Compound  Space group  System  expt.  Method  Remark  Result
AuScNI  R3m  -  -  r2SCAN+rVV10  doubtful: the gap is so narrow that the bands may be crossed or inverted  computed VBM–CBM gap 0.1 eV
Sc2PdIn  F-43m  -  -  MACE-MPA-0 (machine-learned potential)  -  VRH shear modulus G 24.82 GPa; Young's modulus E in the Hill approximation 67.65 GPa; elastic stiffness constant C11 94.12 GPa; elastic stiffness constant C12 76.15 GPa; elastic stiffness constant C44 47.58 GPa; Poisson's ratio from the Hill-averaged bulk and shear moduli 0.363
VW4Si10  I4/mmm  -  -  TPSS  -  near-Fermi-level density of states (DOS, window half-width ≈ 0.4 eV) 0.209 states/eV per atom
ScTiC2  R-3m  -  -  r2SCAN meta-GGA  -  computed VBM–CBM gap 0.0 eV
ordered Mg0.25Zn0.75Cl2  Immm  -  -  GGA-PBEsol  -  hole effective mass mh* harmonically averaged over directions 1.384 mₑ
B2 RuGa  Pm-3m  -  -  SCAN  -  computed VBM–CBM gap 0.0 eV
A15 Ta3Ge  Pm-3n  -  -  PET-OMat-S (machine-learned potential)  -  polycrystalline longitudinal sound velocity 4.284 km s⁻¹; isotropic aggregate VS 2.134 km s⁻¹; ΘD (elastic) 275.1 K
TaNb3O8  Cmmm  -1% uniaxial strain along [001]  -  SevenNet-0 (machine-learned potential)  -  total energy per atom referenced to zero strain 0.489 meV/atom; σ (uniaxial, tension positive) -1.291 GPa
Nb3Pt3SnGeSi2  Pm  -  -  PET-OMat-S (machine-learned potential)  doubtful: it relaxed to a cell whose proportions differ from the given one's by over 8%  formation energy from the elements -0.4 eV per atom
TaNbS5  Imma  P = 0.5 GPa  -  PET-OMat-S (machine-learned potential)  -  atomic volume 25 Å3/atom
orthorhombic NaBF4  -  -  -  GGA-PBE  -  electron band mass 0.64 mₑ
MgO  Fm-3m  -1.6% [111] uniaxial strain  -  DFT-LDA  -  total energy per atom referenced to zero strain 2.757 meV/atom; σ (uniaxial, tension positive) -5.741 GPa
Sr2HfTiO6  Amm2  -  -  mBJ  doubtful  hole effective mass mh* harmonically averaged over directions 1.587 mₑ
Fe2Co5Pt3  P3m1  -  -  r2SCAN meta-GGA  -  near-Fermi-level density of states (DOS, window half-width ≈ 0.2 eV) 0.814 states/eV per atom; spin polarization around the Fermi energy -56.40 %; maximum site-projected spin moment 2.930 μB
InScN2  P4/mmm  on the lattice of YScN2  -  r2SCAN meta-GGA  -  computed minimum direct energy gap 0.582 eV
Cu2CdSn  P-6m2  +1.2% biaxial strain in the (11-20) plane  -  GGA-PBE  -  atomic volume 19 Å3/atom
rock-salt ScN  -  +1.2% [110] uniaxial strain  -  WC  -  near-Fermi-level density of states (DOS, window half-width ≈ 0.2 eV) 0.028 states/eV per atom
Li4MoO4  I4/m  -  -  GGA-PBE  -  near-Fermi-level density of states (DOS, window half-width ≈ 0.2 eV) 0.292 states/eV per atom; spin polarization around the Fermi energy 71.98 %; maximum site-projected spin moment 0.547 μB
MgCd2Se3  P63mc  -  -  DFT-LDA  -  computed minimum direct energy gap 0.741 eV
alpha-LiAlO2  -  -0.5% [0001] uniaxial strain  -  GGA-PBEsol  -  total energy per atom referenced to zero strain 0.235 meV/atom; σ (uniaxial, tension positive) -1.282 GPa
SiO2  P1  biaxial ε∥ = -0.5%, (001) plane  unstrained SiO2 (phase not stated): band gap = 9.0 eV (indirect)  GGA-PBEsol  -  computed VBM–CBM gap 5.7 eV
PdAuSn8  C222  -  -  r2SCAN meta-GGA  -  atomic volume 25 Å3/atom
perovskite-type RbNbO3  Amm2  +1.2% [001] uniaxial strain  unstrained RbNbO3 (Amm2): volume = 13.63 Å³/atom (300 K, diffraction)  PET-OMat-S (machine-learned potential)  -  atomic volume 15 Å3/atom
Rb2LiMnF6  Fm-3m  keeping the K2LiMnF6 lattice  -  GGA-PBEsol  -  net magnetic moment μ 0.4 μB/atom
Pb2SnTiO6  P4mm  biaxial ε∥ = +1%, (001) plane  -  GGA-PBEsol  -  lattice parameter along the a axis 5.670 Å; lattice parameter c 4.126 Å; crystallographic density Dx 8.472 g/cm^3; ⟨dNN⟩ 2.052 Å; minimum distance from Ti to its nearest neighbors 1.754 Å; longest center-to-vertex distance in the Ti coordination polyhedron 1.979 Å
W2O3Se3  Cmmm  -  -  GGA-PBEsol  -  near-Fermi-level density of states (DOS, window half-width ≈ 0.2 eV) 0.328 states/eV per atom
CuCoAl2  P4/mmm  -  -  GGA-PBE  -  atomic volume 12 Å3/atom
NaH2As3O9  P-1  -0.5% biaxial strain in the (001) plane  -  GGA-PBEsol  -  total energy per atom referenced to zero strain 0.296 meV/atom; average in-plane stress (σxx + σyy)/2 (tensile > 0) -0.518 GPa
In4Ga4SSe7  Pm  -  -  r2SCAN+D3(BJ)  -  minimum distance from In to its nearest neighbors 2.605 Å; longest center-to-vertex distance in the In coordination polyhedron 2.617 Å
NbW2CN2  P-6m2  biaxial ε∥ = -2.4%, (0001) plane  -  SCAN  -  near-Fermi-level density of states (DOS, window half-width ≈ 0.2 eV) 0.266 states/eV per atom
CoAu2Cu3  P2/m  -  -  EAM (force field)  -  atomic volume 14 Å3/atom
L12 Pt3Zn  Pm-3m  -  -  DFT-LDA  -  near-Fermi-level density of states (DOS, window half-width ≈ 0.2 eV) 0.862 states/eV per atom